{"formula": "Ga7P4As3", "sg": "Cm, no. 8", "xc": "PET-OMAD-S (machine-learned potential)", "formation energy from the elements [eV atom⁻¹]": -0.36}
{"formula": "rock-salt GaAs", "sg": "Fm-3m", "xc": "PET-MAD-S 1.6 (machine-learned potential)", "Voigt–Reuss–Hill shear modulus [GPa]": 35.39, "isotropic Young's modulus in the Voigt–Reuss–Hill (VRH) scheme [GPa]": 92.79, "total energy per atom referenced to the zinc-blende (B3) structure [meV atom⁻¹]": 416.4, "ν_VRH": 0.311, "vL (polycrystal) [km s⁻¹]": 4.502, "shear sound speed (polycrystalline) [km s⁻¹]": 2.358, "observed": "GaAs (F-43m): shear modulus 48.7 GPa, Young's modulus 119 GPa (single crystal), Poisson's ratio 0.25, longitudinal speed of sound 5.15 km/s (acoustic velocity for backward Brillouin scattering), transverse speed of sound 3.35 km/s (300 K)"}
{"formula": "Mn2FeNi3", "sg": "Cmmm, no. 65", "xc": "MEAM (force field)", "remark": "doubtful: it relaxed to a cell whose proportions differ from the given one's by over 8%", "bulk elastic modulus [GPa]": 167}
{"formula": "Zn6SSe5", "sg": "C2/m, no. 12", "xc": "PBE", "remark": "doubtful", "density of states within about 0.4 eV of the Fermi energy [states/eV per atom]": 0.217}
{"formula": "WAl3", "sg": "I4/mmm, no. 139", "xc": "r²SCAN", "mean atomic volume [Å³ per atom]": 14.9}
{"formula": "C54 TiSi2", "sg": "Fddd", "xc": "PBE", "mean atomic volume [Å³ per atom]": 14.2, "observed": "volume 14.14 Å³/atom (diffraction)"}
{"formula": "Hf5CN4", "sg": "I4/m, no. 87", "case": "on the lattice of Ti5CN4", "xc": "AM05", "total DOS at the Fermi energy [states/eV per atom]": 0.192}
{"formula": "VO2(B)", "sg": "C2/m", "case": "+3.6% shear strain between [010] and [001]", "xc": "PET-OMat-S (machine-learned potential)", "strain energy per atom [meV atom⁻¹]": 1.996, "τ [GPa]": 1.711}
{"formula": "SnCdO2", "sg": "Cm, no. 8", "case": "on the lattice of SnGeO2", "xc": "LDA", "theoretical energy gap [eV]": 0.72}
{"formula": "LaPt5", "sg": "P6/mmm, no. 191", "xc": "CHGNet 0.3.0 (machine-learned potential)", "mean atomic volume [Å³ per atom]": 19.2, "observed": "volume 18.42 Å³/atom (diffraction)"}
{"formula": "Li2HgGeO4", "sg": "C2221, no. 20", "xc": "HSE06@PBE", "theoretical energy gap [eV]": 3.00}
{"formula": "ordered Sn0.5Si0.5O2", "sg": "Fmmm, no. 69", "xc": "MACE-MPA-0 (machine-learned potential)", "lowest ω_opt(Γ) (< 0 if imaginary) [cm-1]": -171.9}
{"formula": "CoNiO4", "case": "sheet", "xc": "WC", "density of states within about 0.2 eV of the Fermi energy [states/eV per atom]": 0.446, "spin polarisation near the Fermi level [%]": -91.81, "maximum local spin moment [μ_B]": 0.755}
{"formula": "Sc2InAlN4", "sg": "C2/m, no. 12", "xc": "PBE", "remark": "doubtful: the k-points may have missed a band edge, or a crossing of bands", "mh* (harmonic average over directions) [m₀]": 0.662}
{"formula": "Ga4AlAs4Sb", "sg": "Imm2, no. 44", "case": "-3.6% uniaxial strain along [001], other dimensions held", "xc": "PBE", "average nearest-neighbour interatomic distance [angstrom]": 2.485, "shortest Sb–neighbor distance in the first coordination shell [angstrom]": 2.599, "distance from Sb to its farthest first-shell neighbor [angstrom]": 2.599}
{"formula": "HfSTe", "case": "sheet, +0.5% biaxial strain in its plane", "xc": "HSE06", "remark": "doubtful", "ionization potential [eV]": 4.78}
{"formula": "Na2Si2Se5", "sg": "Cmcm, no. 63", "case": "-2.25% biaxial strain in the (100) plane", "xc": "PBEsol", "mh* (harmonic average over directions) [m₀]": 0.733, "strain energy per atom [meV atom⁻¹]": 2.914, "⟨σ∥⟩ (tension positive) [GPa]": -0.696}
{"formula": "LiNiO2", "sg": "C2/m, no. 12", "case": "+4.5% biaxial strain in the (100) plane, other dimensions held", "xc": "PBEsol", "remark": "doubtful", "average nearest-neighbour interatomic distance [angstrom]": 1.989, "shortest Ni–neighbor distance in the first coordination shell [angstrom]": 1.933, "distance from Ni to its farthest first-shell neighbor [angstrom]": 2.084}
{"formula": "tetragonal AgGaS2", "case": "started as I-42d", "xc": "HSE06@PBE", "theoretical smallest direct gap [eV]": 2.168, "observed": "band gap 2.7 eV (chalcopyrite, 298 K)"}
{"formula": "CdMnS2", "sg": "Cm", "xc": "PET-OMat-S (machine-learned potential)", "Voigt–Reuss–Hill shear modulus [GPa]": 15.59, "isotropic Young's modulus in the Voigt–Reuss–Hill (VRH) scheme [GPa]": 42.79}
{"formula": "TiMoSe2S2", "sg": "P-6m2", "case": "-3% biaxial strain in the (0001) plane", "xc": "PBE+D3(BJ)", "mean atomic volume [Å³ per atom]": 18.2}
{"formula": "TiMoN", "sg": "I-4m2, no. 119", "case": "+0.8% biaxial strain in the (001) plane", "xc": "r²SCAN", "a [angstrom]": 4.280, "cell parameter along the c axis [angstrom]": 7.875, "crystallographic density Dx [g/cm^3]": 7.268, "average nearest-neighbour interatomic distance [angstrom]": 2.082, "shortest Mo–neighbor distance in the first coordination shell [angstrom]": 2.084, "distance from Mo to its farthest first-shell neighbor [angstrom]": 2.143}
{"formula": "ordered TiSi0.625Ge0.375", "sg": "Pm, no. 6", "xc": "MACE-MPA-0 (machine-learned potential)", "bulk elastic modulus [GPa]": 137}
{"formula": "PbGe", "sg": "F-43m, no. 216", "xc": "AM05", "theoretical energy gap [eV]": 0.00}
{"formula": "ordered Ga0.875Al0.125As", "sg": "P-4m2, no. 115", "xc": "PBEsol", "formation energy from the elements [eV atom⁻¹]": -0.33}
{"formula": "CeRh2As2", "sg": "P4/nmm, no. 129", "xc": "PBE", "theoretical energy gap [eV]": 0.00, "observed": "band gap 0 eV (a metal, no gap)"}
{"formula": "PrMnCo", "sg": "Ima2, no. 46", "case": "+2.4% biaxial strain in the (001) plane, other dimensions held", "xc": "PBE", "remark": "doubtful: the run may have ended in a false, metastable or unconverged electronic or spin state", "net magnetic moment μ [Bohr magnetons per atom]": 0.25}
{"formula": "Ta2W2CN", "sg": "P2/m", "xc": "r²SCAN", "formation energy from the elements [eV atom⁻¹]": -0.43}
{"formula": "Ba2ZnWO6", "sg": "Fm-3m, no. 225", "case": "-2.4% uniaxial strain along [110]", "xc": "GLLB-SC", "remark": "doubtful", "electron band mass [m₀]": 2.04}
{"formula": "ordered In0.5Al0.5N", "sg": "I-42d, no. 122", "case": "+3.6% biaxial strain in the (001) plane, other dimensions held", "xc": "HSE06@PBE", "theoretical smallest direct gap [eV]": 2.029, "observed": "In0.5Al0.5N (alloy, wurtzite, P63mc): optical gap 2.56 eV (film, sputtered on sapphire, degenerate n-type 10^20-10^21 cm-3, Burstein-Moss shifted)"}
{"formula": "ordered In0.5Al0.5P", "sg": "R3m, no. 160", "case": "on the lattice of GaAlP2", "xc": "vdW-DF-C09", "theoretical energy gap [eV]": 1.04, "observed": "In0.5Al0.5P (zincblende random alloy, F-43m): smallest direct gap 2.6 eV (film, low-temperature optical absorption)"}
{"formula": "Ti2CN", "sg": "R-3m, no. 166", "xc": "GFN1-xTB (tight binding)", "mean atomic volume [Å³ per atom]": 9.5}